{"compound": "cubic BaO3Ti", "space_group": "Pm-3m", "system": "3 GPa", "method": "PBEsol", "volume [Å³ per atom]": 12.3, "observed": "BaO3Ti (Pm-3m) at ambient pressure: volume = 12.87 Å³/atom (diffraction)"}
{"compound": "CGe2Si", "space_group": "R3m", "system": "8 GPa", "method": "PBEsol", "volume [Å³ per atom]": 14.2}
{"compound": "Ni3PtSi4", "space_group": "Pm", "system": "under biaxial strain of +0.75% in the (001) plane", "method": "r2SCAN", "volume [Å³ per atom]": 12.8}
{"compound": "CuAu-ordered AsGa2P", "system": "under biaxial strain of -3% in the (001) plane", "method": "SevenNet-0 (machine-learned potential)", "volume [Å³ per atom]": 21.5}
{"compound": "Al3N4Sc", "space_group": "Cm", "method": "PBE", "volume [Å³ per atom]": 11.6}
{"compound": "N2SnZn", "space_group": "R3m", "system": "3 GPa", "method": "PET-MAD-S 1.6 (machine-learned potential)", "volume [Å³ per atom]": 13.3}
{"compound": "CuPt-ordered InGaAs2", "space_group": "R3m", "method": "r2SCAN", "volume [Å³ per atom]": 25.6}
{"compound": "CoNiPt2", "space_group": "Cmmm", "system": "under biaxial strain of +1.5% in the (100) plane", "method": "EAM (force field)", "remark": "not the ground state", "volume [Å³ per atom]": 12.9}